formula  symmetry  case  theory  remark  result  observed
Sn3Si5  P-43m  -  PBEsol  -  hole effective mass (harmonic mean over directions) 0.159 m0; Voigt–Reuss–Hill shear modulus 41.78 GPa; E_VRH 104.1 GPa; elastic stiffness constant C11 108.9 GPa; elastic stiffness constant C12 47.93 GPa  -
AuSn₂  R3̄m, #166  -  SOGGA  -  volume 24 Å3/atom  AuSn2 (Pbca): volume = 23.72 Å³/atom (diffraction)
SrCa2Au3  P4/mmm  -  PBEsol  -  ρ_0λ within the basal plane 10.09 10⁻¹⁶ Ω m²; (ρλ)_c 12.01 10⁻¹⁶ Ω m²; Hill-averaged Poisson ratio 0.316; polycrystalline longitudinal sound velocity 3.088 km s⁻¹; polycrystalline transverse sound velocity 1.602 km s⁻¹; Debye temperature derived from elastic moduli 185.4 K  -
YMg3Pt4Sb4  P-43m  -  PET-OMAD-S (machine-learned potential)  -  Voigt–Reuss–Hill shear modulus 34.46 GPa; E_VRH 92.39 GPa; maximum zone-centre vibrational frequency of the computational cell 232.8 cm⁻¹; energy of mixing ΔE_mix (reference states: MgPtSb and YPtSb, both in space group F4̄3m) 31.36 meV/atom; Hill-averaged Poisson ratio 0.341; polycrystalline longitudinal sound velocity 3.924 km s⁻¹  -
Sr8CoIrAu2  I4/mmm  -  HSE06  doubtful: the run may have ended in a false, metastable or unconverged electronic or spin state  near-Fermi-level density of states (DOS, window half-width ≈ 0.4 eV) 0.508 states/eV per atom; spin polarization near the Fermi level 0.12 %; energy of mixing ΔE_mix (reference states: Sr₄IrAu and Sr₄CoAu, both in space group P4/mmm) 17.51 meV/atom  -
Ca₂O₂Cl₃  C2/m, #12  -  HSE06  -  softest optical mode frequency at q = 0 (negative if unstable) 82.88 cm⁻¹  -
Ta₂Ni₃Ir  R3̄m, #166  on the lattice of Ta2CoNi3  SevenNet-l3i5 (machine-learned potential)  -  softest optical mode frequency at q = 0 (negative if unstable) -43.01 cm⁻¹  -
MgCd₂Zn₂O₅  R3m, #160  -  r2SCANh  -  theoretical direct gap E_g,dir 1.489 eV  -
CsNaMnTe2  I-4m2  -  HSE06  -  theoretical band gap 2.3 eV  -
K₄InI₃Br₂  C2/m, #12  -  PET-MAD-S 1.6+D3(BJ) (machine-learned potential)  -  formation energy -1.7 eV atom⁻¹  -
Al3B2P3As2  R3m  -  HSEsol  -  elastic stiffness constant C13 53.84 GPa; elastic stiffness constant C33 251.5 GPa; elastic stiffness constant C44 51.93 GPa; Hill-averaged Poisson ratio 0.248; empirically predicted hardness H_V 9.500 GPa; polycrystalline longitudinal sound velocity 7.556 km s⁻¹  -
LaBiCu₂O₂Te₂  P4mm, #99  on the lattice of LaYCu2O2Te2  MACE-MPA-0 (machine-learned potential)  without LO-TO splitting  maximum zone-center phonon frequency (no LO-TO splitting) 361 cm⁻¹  -